formula  symmetry  case  method  remark  result  lab value
Mn1 O7 Sr3 V1  #38  -  PBE+U  -  largest atomic spin magnetic moment 3.610 μB  -
Ag2CdVF7  Imma  -  DFT-r2SCAN  -  largest atomic spin magnetic moment 1.860 μB  -
nickel bromide  #166  -  DFT-r2SCAN  -  largest atomic spin magnetic moment 1.489 μB  ordered moment = 2 μB (CdCl2 type, for Ni)
B8 Fe1 Mn1  #10  -  DFT (LDA)  -  largest atomic spin magnetic moment 0.512 μB  -
manganese disulfide  #58  (001)-plane biaxial strain: +4.5%, cell clamped out of plane  RPBE  -  largest atomic spin magnetic moment 1.726 μB  unstrained MnS2 (pyrite, Pa-3): ordered moment = 5 μB (for Mn)
Mg2CdFeO4  P4/mmm  at 10 GPa  DFT-HSE06  -  largest atomic spin magnetic moment 3.392 μB  -
O4 Ta1 V1  #115  constrained to the ScTaO4 lattice  DFT-PBE  doubtful  largest atomic spin magnetic moment 1.842 μB  -
Cd1 Mn1 Te2  #160  -  DFT (LDA)  not the ground state  largest atomic spin magnetic moment 4.772 μB  -
Al1 O4 Pb1 V1  #64  -  DFT-r2SCAN  -  largest atomic spin magnetic moment 1.840 μB  -
Mn1 O9 Sr3 Ti2  #194  -  DFT-r2SCAN  -  largest atomic spin magnetic moment 2.800 μB  -
Mo1 O1 S1  #216  -  DFT-HSE06  -  largest atomic spin magnetic moment 1.966 μB  -
vanadium(III) oxychloride  #59  +1.5% equibiaxial strain in (001)  r2SCAN+D3(BJ)  -  largest atomic spin magnetic moment 1.537 μB; total energy per atom referenced to zero strain 4.497 meV/atom; average of the two in-plane principal stresses (tension taken as positive) 2.908 GPa  VOCl (Pmmn): ordered moment = 1.3 μB (for V, roughly, at 2 K, by neutron diffraction, on a powder)
Fe1 Nb2 O7 Pb1  #36  -  PBE+U  -  largest atomic spin magnetic moment 3.730 μB  -
Li2 Mn3 O8 Sn1  #9  -  PBE+U  -  largest atomic spin magnetic moment 3.850 μB  -
Na3V4Au  Pmmn  -  DFT-PBE  -  largest atomic spin magnetic moment 0.000 μB  -
La3 O14 Si1 V5  #1  -  DFT-r2SCAN  -  largest atomic spin magnetic moment 1.890 μB  -